First-principles data

We ran r²SCAN on CrO6SrTi (P-1) and found that its volume is 14 Å³ per atom.

We ran r²SCAN on CaF2Se4Sn2 (P-3m1) and found that its volume is 27 Å³ per atom.

As measured, Bi2O3 (P-421c) has a volume of 16.88 Å³/atom (diffraction). We ran r²SCAN on Bi2O3 (P6_4) and found that its volume is 28 Å³ per atom.

When BaHfO6W (P-1) is calculated with r²SCAN, the volume is 15 Å³ per atom.

We ran r²SCAN on Sb3SnSrY (Cmcm) and found that its volume is 33 Å³ per atom.

We ran r2SCAN+rVV10 on BiMoO4 (Pnna) and found that its volume is 13 Å³ per atom.

Measurements on O3SrZr (Pnma) find a volume of 13.79 Å³/atom (diffraction). We ran r²SCAN on O3SrZr (R-3m) and found that its volume is 20 Å³ per atom.

We ran r²SCAN on Cu3SiO5 (Pc) and found that its volume is 12 Å³ per atom.

When Mg3BiAs2P (C2/m) is calculated with r2SCAN+rVV10, the volume is 24 Å³ per atom.

When Mn2O7W (P2_1/c) is calculated with r2SCAN+U+rVV10, the volume is 10 Å³ per atom.

We ran r²SCAN on O5WZn3 (P1) and found that its volume is 12 Å³ per atom.

When IrTa (Pmma) is measured, the volume is 15.47 Å³/atom (diffraction). When IrTa (P2_1/m) is calculated with r²SCAN, the volume is 16 Å³ per atom.

We ran r2SCAN+rVV10 on Al2ZrS5 (I41/amd) and found that its volume is 20 Å³ per atom.

When CoGe4Mn11 (Pmm2) is calculated with r²SCAN, the volume is 14 Å³ per atom.

When As2Mn2Se5 (P-1) is calculated with r2SCAN+rVV10, the volume is 22 Å³ per atom.

We ran r²SCAN on SrScO (P2/m) and found that its volume is 27 Å³ per atom.

When Au3O6Y (P-1) is calculated with r²SCAN, the volume is 13 Å³ per atom.

In experiments on ReTi (Pm-3m), the volume is 15.16 Å³/atom (diffraction). When ReTi (Pm-3m) is calculated with r²SCAN, the volume is 15 Å³ per atom.

We ran r2SCAN+rVV10 on GeS5V2 (C2/m) and found that its volume is 23 Å³ per atom.

We ran r2SCAN+U on BaTi2O4 (Pnma) and found that its volume is 13 Å³ per atom.

When Al6N3O (P3m1) is calculated with r²SCAN, the volume is 13 Å³ per atom.

We ran r²SCAN on B2PaPt3 (Cmmm) and found that its volume is 14 Å³ per atom.

When HgInSr2 (Fm-3m) is calculated with r2SCAN+rVV10, the volume is 32 Å³ per atom.

We ran r2SCAN+rVV10 on GaPSZn (Pbcn) and found that its volume is 21 Å³ per atom.